First-principles data

## Ba2PtH6 in Cmce
DD-r2SCANH with spin-orbit coupling results
theoretical band gap: 3.04 eV

## lead metaantimonate in P-31m
r2SCAN+rVV10 results
theoretical band gap: 2.54 eV
observed: band gap 3.54 eV (powder, UV-vis diffuse reflectance)

## WOsIr in Pnma
PBE results
theoretical band gap: 0.00 eV

## Cd2(OH)3F in Imm2
r2SCAN+D4 results
theoretical band gap: 2.37 eV

## Cu2MgSiTe4 in I-4
HSEsol results
theoretical band gap: 1.47 eV

## Cs2NiI6 in P63mc
HSE06 results
theoretical band gap: 0.75 eV

## Ti2TaCo6Ge3 in I4/mmm
r²SCAN results
theoretical band gap: 0.00 eV

## Li6ZnGe2 in P-6m2, no spin
r²SCAN results
theoretical band gap: 0.00 eV

## HgVF6 in P-1
r2SCAN+U results
theoretical band gap: 1.38 eV

## NaAlTe2 in I-42d
HSE06 results
theoretical band gap: 3.13 eV

## HgHfF6 in P-31c
HSE06 results
theoretical band gap: 5.82 eV

## IrPSe in P213
DD-r2SCANH with spin-orbit coupling results
theoretical band gap: 2.04 eV

## LuSCl in P63mc
r2SCAN+rVV10 results
theoretical band gap: 3.72 eV

## NaOsO3 in P-1
r²SCAN results
theoretical band gap: 1.03 eV
observed: NaOsO3 (Pnma): band gap 0.1 eV (extrapolated to 0 K, by optical conductivity)

## ScMn6Ge6 in P6/mmm
PBE results
theoretical band gap: 0.00 eV

## Ta2Ni3Ir2Pt in P21/m
r²SCAN results
theoretical band gap: 0.00 eV

## RbLi2YF6 in P21
r²SCAN results
theoretical band gap: 8.02 eV

## Sr2InTaO6 in P21/c
r²SCAN results
theoretical band gap: 1.36 eV
observed: band gap 3.84 eV (powder, diffuse reflectance)

## cubic perovskite rubidium niobate
r2SCANh results
theoretical band gap: 2.62 eV

## LiTlS2 in I-42d
r2SCAN+rVV10 results
theoretical band gap: 1.59 eV

## Li2BaHfSi2O8 in P312
HSE06 results
theoretical band gap: 3.99 eV

## KPdF3 in Pm-3m
r²SCAN results
theoretical band gap: 1.84 eV

## SmPd6In in I4/mmm
r²SCAN results
remark: 4f levels left out
theoretical band gap: 0.00 eV

## Ba4CrOsTc2O12 in P4/mmm
r2SCAN+U results
theoretical band gap: 0.79 eV